Mg$_{2}$Pd$_{3}$Sn (space group P$\bar{3}$m1, No. 164) was studied in PBEsol, where its in-plane ρ$_{0}$ × λ (⊥ c) equals 9.504 10⁻¹⁶ Ω m², its ρ$_{0}$ × λ (∥ c) equals 10.38 10⁻¹⁶ Ω m², its Voigt-Reuss-Hill Poisson ratio ν$_{VRH}$ equals 0.363, its speed of sound (longitudinal, polycrystalline) equals 4.513 km/s, its transverse sound velocity v$_{t}$ of the polycrystalline aggregate equals 2.091 km/s and its Debye temperature Θ$_{D}$ from the average sound velocity equals 277.3 K. Within r2SCAN, AuPd2Zn (space group I4/mmm) is found to have an in-plane ρ$_{0}$ × λ (⊥ c) of 14.86 10⁻¹⁶ Ω m² and a ρ$_{0}$ × λ (∥ c) of 9.505 10⁻¹⁶ Ω m². Ta$_{2}$CN (space group P3m1, No. 156) was studied in r2SCAN, where its in-plane ρ$_{0}$ × λ (⊥ c) equals 14.15 10⁻¹⁶ Ω m² and its ρ$_{0}$ × λ (∥ c) equals 8.787 10⁻¹⁶ Ω m². Within PBEsol, PtPdNi2Si2 (space group P4mm) is found to have an in-plane ρ$_{0}$ × λ (⊥ c) of 24.65 10⁻¹⁶ Ω m², a ρ$_{0}$ × λ (∥ c) of 34.04 10⁻¹⁶ Ω m², a Voigt-Reuss-Hill Poisson ratio ν$_{VRH}$ of 0.349, a speed of sound (longitudinal, polycrystalline) of 5.528 km/s, a transverse sound velocity v$_{t}$ of the polycrystalline aggregate of 2.665 km/s and a Debye temperature Θ$_{D}$ from the average sound velocity of 384.6 K. HfZn$_{2}$Si (space group P4/mmm, No. 123) was studied in r2SCAN, where its in-plane ρ$_{0}$ × λ (⊥ c) equals 11.45 10⁻¹⁶ Ω m² and its ρ$_{0}$ × λ (∥ c) equals 15.84 10⁻¹⁶ Ω m². PtRh5 (space group P-62m) was studied in PBEsol, where its in-plane ρ$_{0}$ × λ (⊥ c) equals 4.733 10⁻¹⁶ Ω m², its ρ$_{0}$ × λ (∥ c) equals 2.766 10⁻¹⁶ Ω m², its Voigt-Reuss-Hill Poisson ratio ν$_{VRH}$ equals 0.332, its speed of sound (longitudinal, polycrystalline) equals 5.560 km/s, its transverse sound velocity v$_{t}$ of the polycrystalline aggregate equals 2.787 km/s and its Debye temperature Θ$_{D}$ from the average sound velocity equals 387.9 K. Within r2SCAN, YZnGa$_{2}$ (space group P4/mmm, No. 123) is found to have an in-plane ρ$_{0}$ × λ (⊥ c) of 15.24 10⁻¹⁶ Ω m² and a ρ$_{0}$ × λ (∥ c) of 13.10 10⁻¹⁶ Ω m². Within r2SCAN, LaRh$_{2}$NiB (space group P4/mmm, No. 123) (on the lattice of ScRh2NiB) is found to have an in-plane ρ$_{0}$ × λ (⊥ c) of 28.11 10⁻¹⁶ Ω m² and a ρ$_{0}$ × λ (∥ c) of 49.61 10⁻¹⁶ Ω m². Within PBEsol, MoRu$_{2}$Ni (space group P$\bar{6}$m2, No. 187) (at 4.5 GPa) is found to have an in-plane ρ$_{0}$ × λ (⊥ c) of 5.332 10⁻¹⁶ Ω m² and a ρ$_{0}$ × λ (∥ c) of 6.189 10⁻¹⁶ Ω m². HfV$_{5}$ (space group P$\bar{3}$m1, No. 164) was studied in PBEsol, where its in-plane ρ$_{0}$ × λ (⊥ c) equals 7.957 10⁻¹⁶ Ω m², its ρ$_{0}$ × λ (∥ c) equals 6.596 10⁻¹⁶ Ω m², its Voigt-Reuss-Hill Poisson ratio ν$_{VRH}$ equals 0.417, its speed of sound (longitudinal, polycrystalline) equals 4.924 km/s, its transverse sound velocity v$_{t}$ of the polycrystalline aggregate equals 1.861 km/s and its Debye temperature Θ$_{D}$ from the average sound velocity equals 259.0 K. Within r2SCAN, Ti$_{2}$AuZn (space group I4/mmm, No. 139) is found to have an in-plane ρ$_{0}$ × λ (⊥ c) of 5.828 10⁻¹⁶ Ω m² and a ρ$_{0}$ × λ (∥ c) of 12.45 10⁻¹⁶ Ω m². Ni$_{2}$CuSi (space group I4/mmm, No. 139) was studied in r2SCAN, where its in-plane ρ$_{0}$ × λ (⊥ c) equals 9.618 10⁻¹⁶ Ω m² and its ρ$_{0}$ × λ (∥ c) equals 5.554 10⁻¹⁶ Ω m². Within PBEsol, Rh$_{2}$IrAl$_{3}$ (space group P4/mmm, No. 123) is found to have an in-plane ρ$_{0}$ × λ (⊥ c) of 19.25 10⁻¹⁶ Ω m², a ρ$_{0}$ × λ (∥ c) of 22.86 10⁻¹⁶ Ω m², a Voigt-Reuss-Hill Poisson ratio ν$_{VRH}$ of 0.284, a speed of sound (longitudinal, polycrystalline) of 6.104 km/s, a transverse sound velocity v$_{t}$ of the polycrystalline aggregate of 3.350 km/s and a Debye temperature Θ$_{D}$ from the average sound velocity of 470.4 K. Within PBEsol, BaIr$_{2}$As$_{2}$ (space group I4/mmm, No. 139) is found to have an in-plane ρ$_{0}$ × λ (⊥ c) of 15.92 10⁻¹⁶ Ω m², a ρ$_{0}$ × λ (∥ c) of 12.94 10⁻¹⁶ Ω m², a Voigt-Reuss-Hill Poisson ratio ν$_{VRH}$ of 0.295, a speed of sound (longitudinal, polycrystalline) of 3.826 km/s, a transverse sound velocity v$_{t}$ of the polycrystalline aggregate of 2.062 km/s and a Debye temperature Θ$_{D}$ from the average sound velocity of 249.1 K. In the lab, it shows a Debye temperature of 202 K (polycrystal, calorimetric, T³ term of the heat capacity). Zr$_{2}$TiSn (space group P4/mmm, No. 123) was studied in r2SCAN, where its in-plane ρ$_{0}$ × λ (⊥ c) equals 14.40 10⁻¹⁶ Ω m² and its ρ$_{0}$ × λ (∥ c) equals 12.47 10⁻¹⁶ Ω m². La2NiSi (space group R3m) (on the lattice of La2NiGa) was studied in r2SCAN, where its in-plane ρ$_{0}$ × λ (⊥ c) equals 29.57 10⁻¹⁶ Ω m² and its ρ$_{0}$ × λ (∥ c) equals 40.51 10⁻¹⁶ Ω m². Ta$_{2}$CuCS$_{2}$ (space group P3m1, No. 156) was studied in PBEsol, where its in-plane ρ$_{0}$ × λ (⊥ c) equals 13.66 10⁻¹⁶ Ω m², its ρ$_{0}$ × λ (∥ c) equals 82.16 10⁻¹⁶ Ω m², its Voigt-Reuss-Hill Poisson ratio ν$_{VRH}$ equals 0.308, its speed of sound (longitudinal, polycrystalline) equals 5.393 km/s, its transverse sound velocity v$_{t}$ of the polycrystalline aggregate equals 2.840 km/s and its Debye temperature Θ$_{D}$ from the average sound velocity equals 390.2 K. Ag (space group Fm-3m) (+1.6% uniaxial strain along [111], other dimensions held) was studied in SCAN, where its in-plane ρ$_{0}$ × λ (⊥ c) equals 8.477 10⁻¹⁶ Ω m², its ρ$_{0}$ × λ (∥ c) equals 8.578 10⁻¹⁶ Ω m², its E$_{strain}$ equals 1.629 meV/atom and its axial stress under uniaxial loading (tensile positive) equals 2.290 GPa. Ru$_{2}$CuAl (space group I4/mmm, No. 139) (on the lattice of Pt2CuAl) was studied in PBEsol, where its in-plane ρ$_{0}$ × λ (⊥ c) equals 5.260 10⁻¹⁶ Ω m² and its ρ$_{0}$ × λ (∥ c) equals 5.813 10⁻¹⁶ Ω m². Within PBEsol, tungsten(IV) oxide (WO$_{2}$) (space group Fm$\bar{3}$m, No. 225) (+1% biaxial strain in the (001) plane) is found to have an in-plane ρ$_{0}$ × λ (⊥ c) of 6.447 10⁻¹⁶ Ω m², a ρ$_{0}$ × λ (∥ c) of 5.252 10⁻¹⁶ Ω m², an E$_{strain}$ of 0.899 meV/atom and an average in-plane stress (tensile positive) of 2.119 GPa. Zr2Nb (space group I4/mmm) was studied in r2SCAN, where its in-plane ρ$_{0}$ × λ (⊥ c) equals 5.446 10⁻¹⁶ Ω m² and its ρ$_{0}$ × λ (∥ c) equals 11.36 10⁻¹⁶ Ω m². Hf4AuGa (space group I422) was studied in PBEsol, where its in-plane ρ$_{0}$ × λ (⊥ c) equals 17.13 10⁻¹⁶ Ω m², its ρ$_{0}$ × λ (∥ c) equals 7.678 10⁻¹⁶ Ω m², its Voigt-Reuss-Hill Poisson ratio ν$_{VRH}$ equals 0.389, its speed of sound (longitudinal, polycrystalline) equals 3.587 km/s, its transverse sound velocity v$_{t}$ of the polycrystalline aggregate equals 1.527 km/s and its Debye temperature Θ$_{D}$ from the average sound velocity equals 190.6 K. Ag$_{2}$GaSn (space group P4/mmm, No. 123) was studied in r2SCAN, where its in-plane ρ$_{0}$ × λ (⊥ c) equals 8.095 10⁻¹⁶ Ω m² and its ρ$_{0}$ × λ (∥ c) equals 10.22 10⁻¹⁶ Ω m². TiW$_{2}$ (space group I4/mmm, No. 139) was studied in PBEsol, where its in-plane ρ$_{0}$ × λ (⊥ c) equals 5.401 10⁻¹⁶ Ω m², its ρ$_{0}$ × λ (∥ c) equals 12.02 10⁻¹⁶ Ω m² and its relative total energy (P$\bar{3}$m1 phase taken as zero) equals 21.06 meV/atom. Within PBEsol, SrCaRu$_{2}$Ge$_{2}$ (space group P4mm, No. 99) is found to have an in-plane ρ$_{0}$ × λ (⊥ c) of 36.23 10⁻¹⁶ Ω m², a ρ$_{0}$ × λ (∥ c) of 149.8 10⁻¹⁶ Ω m², a Voigt-Reuss-Hill Poisson ratio ν$_{VRH}$ of 0.235, a speed of sound (longitudinal, polycrystalline) of 4.140 km/s, a transverse sound velocity v$_{t}$ of the polycrystalline aggregate of 2.436 km/s and a Debye temperature Θ$_{D}$ from the average sound velocity of 289.2 K. Within r2SCAN, Ag2SnSb (space group R3m) is found to have an in-plane ρ$_{0}$ × λ (⊥ c) of 15.26 10⁻¹⁶ Ω m² and a ρ$_{0}$ × λ (∥ c) of 10.54 10⁻¹⁶ Ω m². TaAu$_{3}$ (space group I4/mmm, No. 139) was studied in PBEsol, where its in-plane ρ$_{0}$ × λ (⊥ c) equals 15.95 10⁻¹⁶ Ω m² and its ρ$_{0}$ × λ (∥ c) equals 15.55 10⁻¹⁶ Ω m². Within r2SCAN, bcc elemental lithium (+2.4% uniaxial strain along [001]) is found to have an in-plane ρ$_{0}$ × λ (⊥ c) of 9.638 10⁻¹⁶ Ω m², a ρ$_{0}$ × λ (∥ c) of 9.655 10⁻¹⁶ Ω m², an E$_{strain}$ of -0.149 meV/atom and an axial stress under uniaxial loading (tensile positive) of -0.011 GPa. SrIrZn$_{2}$ (space group R3m, No. 160) was studied in vdW-DF, where its in-plane ρ$_{0}$ × λ (⊥ c) equals 15.23 10⁻¹⁶ Ω m² and its ρ$_{0}$ × λ (∥ c) equals 29.83 10⁻¹⁶ Ω m². MgTaAu$_{2}$ (space group P4/mmm, No. 123) (on the lattice of MgTaIr2) was studied in r2SCAN, where its in-plane ρ$_{0}$ × λ (⊥ c) equals 6.558 10⁻¹⁶ Ω m² and its ρ$_{0}$ × λ (∥ c) equals 12.05 10⁻¹⁶ Ω m². NbVW$_{2}$ (space group P4/mmm, No. 123) was studied in r2SCAN, where its in-plane ρ$_{0}$ × λ (⊥ c) equals 6.267 10⁻¹⁶ Ω m² and its ρ$_{0}$ × λ (∥ c) equals 7.022 10⁻¹⁶ Ω m². Within PBEsol, tetragonal AuMgCu2 (space group P4/mmm) (constrained to the AuAgCu2 lattice) is found to have an in-plane ρ$_{0}$ × λ (⊥ c) of 8.013 10⁻¹⁶ Ω m² and a ρ$_{0}$ × λ (∥ c) of 8.225 10⁻¹⁶ Ω m².